Simulation summary

Q: What does PBE+D4 give for the (11-20) trigonal ordered In0.5Al0.5N surface (space group P3m1, no. 156) (5.0 Å thick layer)?
A: The electron affinity is 4.36 eV.

Task: estimate the DFT-PBE result for the (110) cubic NaPtInPb surface (space group F-43m, no. 216) (9.7 Å thick layer) (remark: doubtful: it includes the strain energy of another functional's geometry).
Answer: surface energy 0.14 J/m²

Task: estimate the DFT-PBE result for the (11-20) surface of WCr2P3 (space group P-6m2) (4.7 Å film) (remark: doubtful: it includes the strain energy of another functional's geometry).
Answer: surface energy 2.15 J/m²

Q: What does SevenNet-0 (machine-learned potential) give for orthorhombic BaSrCuO3 (space group Imm2, no. 44)?
A: The lowest optical phonon at the zone centre (negative if imaginary) is 88.99 cm⁻¹.

Task: estimate the DFT-r2SCAN result for cubic ordered Zr0.25Ti0.75CoSb (space group P-43m, no. 215).
Answer: theoretical band gap 1.15 eV

Task: estimate the DFT-PBEsol result for the (11-20) surface of Mn2STe (space group R3m) (6.3 Å film).
Answer: work function 4.97 eV

Task: estimate the DFT-PBEsol result for GaAlN2 (space group Pmn21).
Answer: volume 10.9 Å³ per atom

Task: estimate the PBE+D3(BJ) result for substitutional Te on the S site (next to 3 Nb) in trigonal NbSnS4 (space group P-3m1, no. 164) (1/16 substitution).
Answer: density of states within about 0.4 eV of the Fermi level 0.309 states/eV per atom

Task: estimate the DFT-PBEsol result for MnS2 (space group Pnma) (remark: not the ground state).
Answer: volume 15.9 Å³ per atom
When MnS2 (Pa-3) is measured, the volume is 18.76 Å³/atom (diffraction).

Q: What does SCAN give for substitutional Pb on the Sn site in Hf2CSn MAX phase (x_Pb = 25%)?
A: The density of states within about 0.4 eV of the Fermi level is 0.345 states/eV per atom.

Q: What does DFT-PBEsol give for a free-standing 2D crystal of monoclinic HfPtS4 (space group P2/m, no. 10) (number of layers: 2) (remark: doubtful: the cells may differ in a second way, such as a distortion that only some of them made, so their differences needn't come from the stated change)?
A: The theoretical smallest direct gap is 1.179 eV.

Task: estimate the DFT-PBEsol result for a neutral Eu vacancy in rock-salt europium monoxide (O-rich case, periodic cell with 32 atoms).
Answer: defect formation energy -3.71 eV

Q: What does DFT-PBEsol give for the (100) orthorhombic Sr2Ca2Bi2O surface (space group Imm2, no. 44) (7.2 Å thick layer)?
A: The surface energy is 0.80 J/m².

Q: What does RPBE give for a neutral Ti vacancy in tetragonal Ta3TiC4 (space group P4/mmm, no. 123) (supercell of 32 atoms)?
A: The density of states within about 0.4 eV of the Fermi level is 0.248 states/eV per atom.

Q: What does DFT-r2SCAN give for the (100) monoclinic NiCu5 surface (space group C2/m, no. 12) (11.4 Å thick layer)?
A: The work function is 4.48 eV.

Task: estimate the DFT-r2SCAN result for a neutral N vacancy (next to 2 Ta) in monoclinic ordered Ta0.75Nb0.25NO (space group Cm, no. 8) (supercell of 36 atoms).
Answer: theoretical widest gap near the Fermi level 1.435 eV and theoretical gap between filled and empty levels 0.000 eV

Q: What does HSE06@PBE give for the (100) orthorhombic Al3P2As surface (space group Pmn21, no. 31) (7.9 Å thick layer)?
A: The electron affinity is 4.01 eV.

Task: estimate the DFT-PBEsol result for coloradoite (mercury telluride).
Answer: lattice constant a 6.512 Å, density 7.892 g/cm³, mean distance to the nearest neighbour 2.820 Å and mean distance from Hg to its 4 nearest neighbours 2.820 Å
When it is measured, a = 6.45 Å (cF8) and the density is 8.079 g/cm³ (single crystal, 290 K).

Q: What does r2SCAN+D3(BJ) give for monoclinic Nb3WS5Te3 (space group Cm, no. 8) (remark: doubtful: it includes the strain energy of another functional's geometry)?
A: The energy of formation is -0.89 eV per atom.

Q: What does DFT (LDA) give for α-quartz silica (space group P3221, no. 154)?
A: The volume is 12.3 Å³ per atom.
Experiment gives it a volume of 13.03 Å³/atom (diffraction).

Task: estimate the rVV10 result for a free-standing 2D crystal of rhombohedral GeBi2Te4 (space group R3m, no. 160) (number of layers: 2) (remark: doubtful).
Answer: work function 4.47 eV

Q: What does DFT (LDA) give for a (001) slab of Ag (silver) (8.0 Å thick layer)?
A: The mean distance to the nearest neighbour is 2.799 Å, the distance between the film's outermost nuclei is 5.926 Å and the shortest distance between two atoms is 2.799 Å.

Task: estimate the DFT-PBE result for Pt6CoPdSi8 (space group Pm).
Answer: density of states within about 0.4 eV of the Fermi level 0.253 states/eV per atom

Q: What does PBEsol+D3 give for Te substituting for Se in In2SeS (space group R3m) (1 in 7) (remark: doubtful: it includes the strain energy of another functional's geometry)?
A: The substitution energy is 0.59 eV.